Simulation summary

Within r2SCAN, MgZrF6 [Cmcm] is found to have an electron effective mass in the lightest direction of 11.17 m_e, an electron DOS mass of 13.78 m_e, a vertical energy gap from the conduction band edge to the next band up of 0.08 eV, a minimum interband spacing to the next-higher band over near-edge electron states of 0.00 eV, an energy of the lowest opposite-spin conduction state above the conduction band minimum of 0.00 eV and a minimum eigenvalue of the hole effective-mass tensor of 4.14 m_e. Sr4HgCdSn2 [R-3m] was studied in r2SCAN, where its theoretical density equals 5.70 g/cc, its E_hull (compound itself excluded from the hull) equals 10 meV atom⁻¹ and its cohesive energy of the solid equals 2.58 eV/atom. Within r2SCAN, UTi4C2N3 [R-3m, No. 166] (remark: the magnetic order is undecided) is found to have a maximum local magnetic moment of 1.18 μB, a saturation magnetic polarisation Js of 0.00 T, a magnitude of the spin polarisation of the Fermi-level density of states of 0.0 % and a magnetic energy difference ΔE = E_other − EFM (lowest-energy other order) of -1 meV per magnetic atom. Measurements on SrIrO3 (Pnma) find a band gap of 0 eV (a metal, no gap). perovskite SrIrO3 [Pnma, No. 62] was studied in PBE, where its theoretical band gap Eg equals 0.00 eV. Zr2WB3 [Cmcm] was studied in PBE, where its theoretical band gap Eg equals 0.00 eV. K4Mn7As6 [P-4m2, No. 115] was studied in r2SCAN, where its cell volume per atom equals 23.5 Å³/atom. Rb3GdF6 [P21/c, No. 14] was studied in PBE, where its theoretical density equals 3.93 g/cc, its E_hull (compound itself excluded from the hull) equals -42 meV atom⁻¹ and its cohesive energy of the solid equals 4.57 eV/atom. SrN [C2/m] was studied in r2SCAN+rVV10, where its magnetization M equals 0.00 μB/atom. As measured, PbF2 (orthorhombic, Pnma) has a formation enthalpy of -664 kJ/mol. PbF2 [P4/nmm, No. 129] was studied in vdW-DF-cx, where its E_form equals -2.35 eV/atom. Within r2SCAN+U, Sr2Ni3F12 [R-3] is found to have a theoretical density of 4.33 g/cc and an E_hull (compound itself excluded from the hull) of 18 meV atom⁻¹. Rb3Cu4Se8 [P4/m, No. 83] was studied in r2SCAN, where its E_form equals -0.50 eV/atom. In experiments on NaIO3 (Pnma), the formation enthalpy is -481.8 kJ/mol (298.15 K, National Bureau of Standards evaluation of thermochemical measurements). Within r2SCAN+rVV10, NaIO3 [R3c, No. 161] is found to have an E_form of -0.97 eV/atom. Within a Pourbaix diagram (r2SCAN+rVV10, with tabulated energies of ions and oxides), BiIrSe [Pca21, No. 29] is found to have a maximum percentage of non-O, non-H atoms lost to dissolution or gas evolution at pH 7 from −0.7 to 0.7 V of 33 %, a volume of O-bearing solid corrosion products normalised to the parent volume where the parent is least stable in the −0.7 to 0.7 V window at pH 7 of 0.0 and a worst-case Pourbaix instability (pH = 7, E = −0.7 to 0.7 V) of 0.40 eV/atom. HfNbTe [P4/nmm, No. 129] was studied in PBE, where its theoretical density equals 9.08 g/cc, its E_hull (compound itself excluded from the hull) equals -2 meV atom⁻¹, its cohesive energy of the solid equals 5.73 eV/atom and its density of states at the Fermi level equals 0.75 per eV per atom. Within r2SCAN+U+rVV10, MnBrCl [P212121] is found to have a maximum local magnetic moment of 4.49 μB, a saturation magnetic polarisation Js of 0.00 T and a magnetic energy difference ΔE = E_other − EFM (lowest-energy other order) of -29 meV per magnetic atom. Within r2SCAN, BaSrMgIrO6 [F-43m, No. 216] is found to have a magnetization M of 0.00 μB/atom. Within HSEsol, RbAgHgTe2 [P2/m, No. 10] is found to have a cell volume per atom of 32.4 Å³/atom. RbInTe2 [I4/mcm, No. 140] was studied in HSEsol, where its theoretical band gap Eg equals 1.84 eV. Within r2SCAN, BaReO3 [Pm-3m, No. 221] is found to have a theoretical density of 9.34 g/cc and a cohesive energy of the solid of 5.93 eV/atom. ZrGeTe4 [Cmc21, No. 36] was studied in r2SCAN+rVV10, where its theoretical density equals 6.23 g/cc, its E_hull (compound itself excluded from the hull) equals -25 meV atom⁻¹ and its cohesive energy of the solid equals 3.94 eV/atom. Within r2SCAN+rVV10, RbTe6 [Cmmm, No. 65] is found to have an E_form of -0.23 eV/atom. MAB phase Mo2AlB2 was studied in r2SCAN, where its theoretical density equals 7.23 g/cc, its E_hull (compound itself excluded from the hull) equals 21 meV atom⁻¹, its cohesive energy of the solid equals 5.93 eV/atom and its density of states at the Fermi level equals 0.37 per eV per atom. In the lab, BiRhTe (pyrite type) shows a density of 10.61 g/cm³ (298 K, X-ray density). BiRhTe [P213, No. 198] was studied in r2SCAN+rVV10, where its theoretical density equals 10.45 g/cc, its E_hull (compound itself excluded from the hull) equals -81 meV atom⁻¹ and its cohesive energy of the solid equals 4.06 eV/atom. Within r2SCAN+U, MnCrCl4 [P21212, No. 18] is found to have a maximum local magnetic moment of 4.45 μB, a saturation magnetic polarisation Js of 0.00 T and a magnetic energy difference ΔE = E_other − EFM (lowest-energy other order) of -17 meV per magnetic atom. In the lab, LaTaO4 (Cmc21) shows a volume of 13.61 Å³/atom (diffraction). Within r2SCAN, LaTaO4 [P2/c] is found to have a cell volume per atom of 13.8 Å³/atom. Cs2KGdI6 [P21/c, No. 14] was studied in PBE, where its cell volume per atom equals 52.0 Å³/atom. Mo2ZnN [P-3m1, No. 164] was studied in r2SCAN, where its compression modulus equals 222 GPa. BaSn(BO3)2 [R-3c, No. 167] was studied in HSE06, where its theoretical band gap Eg equals 5.72 eV. Rb3Mg2Cl4F7 [I4/mmm] was studied in r2SCAN+rVV10, where its theoretical density equals 3.14 g/cc, its E_hull (compound itself excluded from the hull) equals 3 meV atom⁻¹ and its cohesive energy of the solid equals 3.77 eV/atom. MnSbO3 [Pnma, No. 62] was studied in r2SCAN+U, where its E_form equals -1.62 eV/atom. Within r2SCAN, ordered Cs0.5K0.5O [P-62m, No. 189] is found to have a first-stage gravimetric O2 release capacity of 3.9 %. CuAl [R3, No. 146] was studied in r2SCAN, where its magnetization M equals 0.00 μB/atom.